Computed values

Compound	Symmetry	Case	Method	Remark	Result	lab value
CsTlH2	R-3m	-	PET-OMat-S (machine-learned potential)	doubtful: it relaxed to a cell whose proportions differ from the given one's by over 8%	formation energy per atom 0.13 eV atom⁻¹	-
NbWS4	P-6m2, No. 187	in the unit cell of NbWSe4	rVV10	-	density of states within about 0.2 eV of the Fermi energy 0.520 states/eV per atom; modulus of rigidity (Hill average) 19.06 GPa; Young's modulus (Voigt–Reuss–Hill average) 44.99 GPa; stiffness matrix element C11 137.0 GPa; stiffness matrix element C12 39.80 GPa; stiffness matrix element C13 -3.55 GPa	-
NaScO2	I41/amd, No. 141	-	LDA (VWN)	-	hole effective mass (harmonic mean over directions) 1.317 m_e	-
LiGaMo2O8	P-1, No. 2	under biaxial strain of -3.6% in the (010) plane, other dimensions fixed	r²SCAN+SOC	-	computed E_g (direct) 3.597 eV	-
ordered Ta0.5Nb0.5C	Cm, No. 8	-	PET-MAD-S 1.6 (machine-learned potential)	-	formation energy per atom -0.72 eV atom⁻¹	-
ordered PbHgSe0.5Te1.5	Cm, No. 8	-1.2% axial strain in the [010] direction	DFT (PBE)	-	cell volume per atom 36.0 Å3/atom	-
As3Se2S	P-3m1, No. 164	-	DFT-LDA	-	cell volume per atom 20.5 Å3/atom	-
rhombohedral germanium telluride	-	-	DFT-LDA	doubtful: it includes the strain energy of another functional's geometry	total energy with respect to the NaCl-type structure -3.49 meV per atom	-
MgZnTe2	R3m	-	DFT-LDA	-	cell volume per atom 29.4 Å3/atom	-
TiTaC2	Pmmn, No. 59	uniaxially strained by +2.4% along [100], zero transverse strain	DFT (PBEsol)	-	min. optical phonon freq. at Γ (imag. as negative) 122.9 cm^-1	-
LaTi2SbO6	Cm	-	SevenNet-l3i5 (machine-learned potential)	-	cell volume per atom 13.0 Å3/atom	-
InGaS2	P63mc	-	PBE+D3(BJ)	without LO-TO splitting	highest optical phonon frequency at Γ 323 cm^-1	-
Al3AsSb2	P3m1, No. 156	under biaxial strain of -2% in the (10-10) plane	revTPSS	-	hole effective mass (harmonic mean over directions) 0.214 m_e; ΔE vs. the undeformed cell 8.123 meV per atom; mean biaxial stress (tension positive) -2.398 GPa	-
Ni3Tl2S2	R-3m, No. 166	-	DFT (r2SCAN)	-	computed band gap 0.00 eV	-
CoNi3Si8	C2/m, No. 12	-	DFT-LDA	-	unit-cell edge length a 12.50 Å; lattice constant b 3.773 Å; c 6.511 Å; calculated density 5.052 g/cm³; nearest-neighbor distance averaged over all atoms 2.289 Å; lattice angle β of the conventional cell 100.2 deg	-
ScGaAs2	R-3m, No. 166	-	PET-MAD-S 1.6 (machine-learned potential)	without LO-TO splitting	highest optical phonon frequency at Γ 222 cm^-1	-
ordered ZnSn0.5Si0.5O3	R3, No. 146	under biaxial strain of +3% in the (0001) plane	optB88-vdW	-	conduction-band effective mass 0.22 m_e	-
barium manganese arsenide	I4/mmm, No. 139	-	DFT (PBE)	not the ground state	density of states within about 0.2 eV of the Fermi energy 0.721 states/eV per atom; spin polarization around the Fermi energy -17.55 %; largest on-site spin moment 2.060 μB	ordered moment 3.88 μB (tetragonal ThCr2Si2-type, for Mn, 10 K, neutron powder diffraction)
cubic perovskite BiAlO3	Pm-3m	started as Pm-3m	HSE06@PBE	-	computed E_g (direct) 3.042 eV	-
rock salt molybdenum monocarbide	-	pressurized to 3 GPa	revTPSS	-	cell volume per atom 10.2 Å3/atom	-
RbAu	Pm-3m	-	DFT (PBE)	-	computed E_g (direct) 1.856 eV	-
PdNiSi2	Pmn21, No. 31	-	DFT (r2SCAN)	doubtful	density of states within about 0.2 eV of the Fermi energy 0.227 states/eV per atom	-
SrZn2As2	P-3m1, No. 164	-	DFT (r2SCAN)	-	unit-cell edge length a 4.218 Å; c 7.283 Å; calculated density 5.449 g/cm³; nearest-neighbor distance averaged over all atoms 2.660 Å	a = 4.223, c = 7.268 Å (powder X-ray diffraction)
ordered Cd0.5Zn0.5Se0.25S0.25Te0.5	P3m1, No. 156	in the unit cell of Hg2Zn2SeSTe2	WC	-	computed E_g (direct) 0.555 eV	-
lithium bismuthate	R-3c, No. 167	-	mBJ	-	conduction-band effective mass 0.67 m_e	-
ordered Sn0.25Si0.75	P3m1, No. 156	-	DFT (PBE)	-	modulus of rigidity (Hill average) 44.04 GPa; Young's modulus (Voigt–Reuss–Hill average) 108.6 GPa; stiffness matrix element C11 129.3 GPa; stiffness matrix element C12 40.63 GPa; stiffness matrix element C13 27.70 GPa; stiffness matrix element C33 162.0 GPa	-
CaCd2As2	P-3m1, No. 164	under biaxial strain of -1% in the (0001) plane	SevenNet-0 (machine-learned potential)	-	ΔE vs. the undeformed cell 1.321 meV per atom; mean biaxial stress (tension positive) -0.841 GPa	-
Re12Co12Al5	I-43m, No. 217	-	DFT (PBE)	-	formation energy per atom 0.00 eV atom⁻¹	-
EuCaMn4P4	P2/m, No. 10	under biaxial strain of +0.8% in the (001) plane	MACE-MPA-0 (machine-learned potential)	-	cell volume per atom 17.2 Å3/atom	-
Ti3VO8	C222, No. 21	-	PBEsol+U	-	total magnetic moment per atom 0.08 μB per atom	-
Sr2NbRuO6	P4/mbm	-	DFT-LDA	-	total magnetic moment per atom 0.09 μB per atom	-
Pb2TiTaO6	P4/mmm, No. 123	-	DFT (r2SCAN)	-	cell volume per atom 12.9 Å3/atom	-